Calculated properties

Formula; Space group; System; Theory; Remark; Result; experimental value
orthorhombic GeSi5; Imm2, orthorhombic; -; PET-OMAD-S (machine-learned potential); without LO-TO splitting; highest Γ-point phonon frequency 495 1/cm; -
tetragonal HfTiSi; P4/nmm, tetragonal; under uniaxial strain of +2.4% in the [110] direction; DFT (PBEsol); -; lowest zone-centre optic mode frequency (negative when imaginary) 101.5 1/cm; -
cubic Ta2NbIr; Fm-3m, cubic; -; rev-vdW-DF2; -; calculated bandgap 0.00 eV; -
orthorhombic CsAuS; Cmcm, orthorhombic; -; PBEsol+D3(BJ); -; "lowest zone-centre optic mode frequency (negative when imaginary) 26.83 1/cm; mean electronic dielectric constant ε_∞ 5.076; long-wavelength refractive index n_∞ averaged over polarisation directions 2.253"; -
orthorhombic Mg2GeO4; Imma, orthorhombic; ε = +2% along [001], all other strain components zero; rigid-ion Morse (force field); without LO-TO splitting; highest Γ-point phonon frequency 872 1/cm; unstrained Mg2GeO4 (Fd-3m): highest zone-centre phonon 777 cm⁻¹ (powder, Raman)
rhombohedral RaSrSTe; R3m, rhombohedral; under uniaxial strain of +3% in the [0001] direction; WC; -; calculated bandgap 1.57 eV; -
rock-salt ZnO; Fm-3m, cubic; under uniaxial strain of -1% in the [111] direction; vdW-DF-cx; -; "strain energy 0.819 meV atom⁻¹; tension-positive uniaxial stress -2.401 GPa"; -
tetragonal Th4N4I3Br; I4mm, tetragonal; -; ωB97X; -; calculated bandgap 8.73 eV; -
trigonal HfSSe; P3m1, trigonal; at p = 8 GPa; r2SCAN+D3(BJ); -; lowest zone-centre optic mode frequency (negative when imaginary) 28.35 1/cm; -
monoclinic K4InI3Br2; C2/m, monoclinic; under uniaxial strain of +1% in the [010] direction; DFT (r2SCAN); -; "lattice parameter a 15.38 Å; lattice constant b 6.973 Å; lattice parameter c 10.89 Å; mass per unit volume 3.257 g/cm³; avg. NN distance r_NN 3.362 Å; distance from indium to the closest atom in its first coordination shell 3.450 Å"; -
hexagonal NbZn2; P6/mmm, hexagonal; -; DFT (r2SCAN); -; electron-phonon resistivity at 300 K 33.6 μΩ cm; -
cubic CaLaCoGa; F-43m, cubic; -; DFT (r2SCAN); not the ground state; "DOS within ~0.2 eV of E_F 0.634 states/eV per atom; Fermi velocity averaged over the Fermi surface 3.893 10⁵ m/s; spin polarisation in the vicinity of the Fermi level 3.72 %; maximum site-projected spin moment 1.842 μB"; -